First-principles data

When ordered ZnS0.75Se0.25 in P3m1 is calculated with PET-OMAD-S (machine-learned potential), the volume is 20.0 A^3/atom. We ran EAM (force field) on TiW in Cmmm (+0.8% biaxial strain in the (010) plane) and found that its volume is 17.0 A^3/atom. We ran PBE on Mg4SnN4 in P-43m and found that its volume is 13.4 A^3/atom. When trigonal Se in P3221 is calculated with PBE+D3(BJ), the volume is 24.4 A^3/atom. When Se (P3221) is measured, the volume is 27.26 Å³/atom (diffraction). When hexagonal diamond (C) is calculated with PBEsol, the volume is 5.6 A^3/atom. In the lab, C (P63/mmc) shows a volume of 5.56 Å³/atom (diffraction). We ran MACE-MPA-0 (machine-learned potential) on ThCr2Si2-type SrPd2Sb2 and found that its volume is 24.3 A^3/atom. When MoPd2Co3Si3 in Amm2 is calculated with MACE-MPA-0 (machine-learned potential), the volume is 12.4 A^3/atom. We ran vdW-DF-C09 on BaAl2SnO6 in P4/mmm and found that its volume is 10.9 A^3/atom. We ran Tersoff (force field) on ordered Si0.125Ge0.875 in P-43m (-1% isotropic strain within the (110) plane) and found that its volume is 21.9 A^3/atom. When TiHfCN in Pm (under uniaxial strain of -0.8% in the [001] direction) is calculated with r2SCAN, the volume is 10.9 A^3/atom. We ran optB88-vdW on Cs2SnPbCl6 in P4/mmm (+2% isotropic strain within the (001) plane) and found that its volume is 36.5 A^3/atom. We ran PBEsol on GeC in P3m1 (-1.5% isotropic strain within the (0001) plane) and found that its volume is 11.6 A^3/atom.